{"compound": "S", "space_group": "Cmcm, #63", "system": "under 2 GPa", "method": "HSE06+D3", "longest S–neighbour distance in the first coordination sphere [Å]": 1.858, "volume strain εV [%]": -14.37}
{"compound": "BaCaZnTe₃", "space_group": "Cmcm, #63", "method": "DFT (LDA)", "computed electronic band gap [eV]": 1.33}
{"compound": "Ru2Pt", "space_group": "R32", "method": "DFT-r2SCAN", "cell parameter a [Å]": 4.731, "length of lattice vector c [Å]": 13.07, "density [g/cm³]": 15.62, "mean NN distance [Å]": 2.686}
{"compound": "Ba2Ca2Ag4As3P", "space_group": "Cm", "method": "optB86b-vdW", "remark": "doubtful: it includes the strain energy of another functional's geometry", "formation energy from the elements [eV per atom]": -0.81}
{"compound": "VFe₂Ni", "space_group": "P4/mmm, #123", "system": "under 2.5 GPa", "method": "DFT-r2SCAN", "remark": "doubtful", "electronic density of states near the Fermi level (within about 0.2 eV) [states/eV per atom]": 0.520, "mean Fermi velocity ⟨vF⟩ [10⁵ m/s]": 3.558, "DOS spin polarization near EF [%]": -88.33, "maximum local spin moment [μB]": 2.411}
{"compound": "VIr₃", "space_group": "Pm3̄m, #221", "method": "DFT-r2SCAN", "intrinsic resistivity at 300 K [micro-ohm cm]": 10.9}
{"compound": "BaNbP2O8", "space_group": "C2/m", "method": "DFT-HSE06", "remark": "doubtful: a missing or small moment may come from starting with too little spin, or none", "electronic density of states near the Fermi level (within about 0.4 eV) [states/eV per atom]": 0.169}
{"compound": "ordered Ba₀.₅Sr₀.₅Te", "space_group": "R3m, #160", "method": "PBEsol+D3(BJ)", "elastic tensor component C13 [GPa]": 27.10, "elastic tensor component C33 [GPa]": 75.96, "elastic tensor component C44 [GPa]": 28.76, "ν (Hill average)": 0.298, "isotropic aggregate VP [km s⁻¹]": 3.451, "transverse sound velocity vt of the polycrystalline aggregate [km s⁻¹]": 1.852}
{"compound": "Nb₂AuC", "space_group": "R3̄m, #166", "system": "+1% biaxial strain parallel to (101̄0)", "method": "DFT-HSE06", "atomic volume [Å^3/atom]": 15.0}
{"compound": "ordered In₀.₂Al₀.₈Sb", "space_group": "Imm2, #44", "method": "DFT-r2SCAN", "hole effective mass mh* harmonically averaged over directions [mₑ]": 0.203}
{"compound": "PdPt₂Bi₂", "space_group": "R3̄m, #166", "system": "-1% biaxial strain parallel to (0001)", "method": "DFT-PBEsol", "electronic density of states near the Fermi level (within about 0.2 eV) [states/eV per atom]": 0.416, "strain energy per atom [meV per atom]": 2.175, "mean biaxial stress (tension positive) [GPa]": -1.663}
{"compound": "CoPSe", "space_group": "P2₁3, #198", "method": "r²SCAN+rVV10", "formation energy from the elements [eV per atom]": -0.48}
{"compound": "CsCuO2", "space_group": "Cmcm", "method": "DFT-HSE06", "computed minimum vertical band gap [eV]": 3.265}
{"compound": "Al₄BAs₃Sb₂", "space_group": "Cm, #8", "method": "DFT-HSE06", "average electron effective mass [mₑ]": 0.29}
{"compound": "AgMnO₂", "space_group": "P2/c, #13", "system": "fixed NaMnO₂ cell", "method": "MACE-MPA-0 (machine-learned potential)", "highest phonon frequency at q = 0 for the cell used in the calculation [cm^-1]": 520.2}
{"compound": "NiRe₂O₈", "space_group": "P3̄m1, #164", "system": "+2% biaxial strain parallel to (0001)", "method": "DFT-HSE06", "maximum local spin moment [μB]": 1.774}
{"compound": "Hf₂Pt₂GaSb", "space_group": "I4̄2d, #122", "method": "DFT-r2SCAN", "hole effective mass mh* harmonically averaged over directions [mₑ]": 0.395}
{"compound": "Mg₂Pd₂Ga", "space_group": "Immm, #71", "method": "HISS", "bulk modulus K [GPa]": 88}
{"compound": "YSc₂InN", "space_group": "P4/mmm, #123", "system": "uniaxial strain ∥ [110]: +1.5%, transverse dimensions constant", "method": "PET-OMAD-S (machine-learned potential)", "strain energy per atom [meV per atom]": 2.800, "uniaxial stress (+ tensile, − compressive) [GPa]": 3.169}
{"compound": "CsBe₄As₃", "space_group": "P4/mmm, #123", "method": "DFT-PBEsol", "formation energy from the elements [eV per atom]": -0.25}
{"compound": "purple plague (AuAl2)", "space_group": "Fm-3m", "system": "-1% biaxial strain in the (111) plane", "method": "DFT-r2SCAN", "atomic volume [Å^3/atom]": 17.9, "experiment": "unstrained AuAl2 (Fm-3m): volume = 18.00 Å³/atom (diffraction)"}
{"compound": "Cs₂GeS₃", "space_group": "C2/m, #12", "method": "DFT (LDA)", "atomic volume [Å^3/atom]": 31.1}
{"compound": "Ag₂SrSnCl₆", "space_group": "R3, #146", "method": "DFT-PBEsol", "elastic tensor component C33 [GPa]": 35.81, "elastic tensor component C44 [GPa]": 6.91, "ν (Hill average)": 0.428, "isotropic aggregate VP [km s⁻¹]": 3.251, "transverse sound velocity vt of the polycrystalline aggregate [km s⁻¹]": 1.155, "Debye temperature from elastic wave velocities [K]": 131.0}
{"compound": "ordered In₀.₂₅Al₀.₇₅P₀.₅Sb₀.₅", "space_group": "Cmm2, #35", "method": "DFT-PBEsol", "transverse sound velocity vt of the polycrystalline aggregate [km s⁻¹]": 2.823, "Debye temperature from elastic wave velocities [K]": 317.8}
{"compound": "LaAuO₂", "space_group": "R3̄m, #166", "system": "+1.5% biaxial strain parallel to (0001)", "method": "DFT-r2SCAN", "lowest q = 0 optical phonon frequency ν_opt (minus sign if imaginary) [cm^-1]": 80.12}
{"compound": "CsKWO2F4", "space_group": "Cm", "system": "+1.5% biaxial strain in the (001) plane", "method": "rev-vdW-DF2", "strain energy per atom [meV per atom]": 1.318, "mean biaxial stress (tension positive) [GPa]": 0.815}
{"compound": "Nb2RuAg", "space_group": "P4/mmm", "method": "DFT-HSE06", "Debye temperature from elastic wave velocities [K]": 365.1}
{"compound": "TaNi₂", "space_group": "Immm, #71", "method": "DFT-PBEsol", "transverse sound velocity vt of the polycrystalline aggregate [km s⁻¹]": 2.562, "Debye temperature from elastic wave velocities [K]": 366.3}
{"compound": "trigonal Se", "space_group": "P3₁21, #152", "system": "(101̄0) in-plane biaxial strain of -2.25%, no out-of-plane cell relaxation", "method": "HSE06+D3", "computed minimum vertical band gap [eV]": 2.577, "experiment": "unstrained Se (P3221): smallest direct gap = 1.95 eV (at an unstated temperature)"}
{"compound": "LaC", "space_group": "I4/mmm, #139", "method": "DFT-PBEsol", "density [g/cm³]": 6.452, "mean NN distance [Å]": 2.404, "cell parameter a [Å]": 4.019, "length of lattice vector c [Å]": 4.809, "mean C-site bond distance (CN = 4) [Å]": 2.623}
{"compound": "Ba₄SeSH₄", "space_group": "Cmmm, #65", "method": "MS2", "remark": "doubtful: it includes the strain energy of another functional's geometry", "ΔE_mix vs. I4/mmm Ba₂SeH₂ and I4/mmm Ba₂SH₂ [meV per atom]": 3.544}
{"compound": "ordered Cd₀.₈Hg₀.₂Te", "space_group": "R3m, #160", "system": "shear strain of +1.5% between the [112̄0] and [0001] directions", "method": "PET-MAD-S 1.6 (machine-learned potential)", "remark": "without LO-TO splitting", "highest optical phonon frequency at Γ [cm^-1]": 158}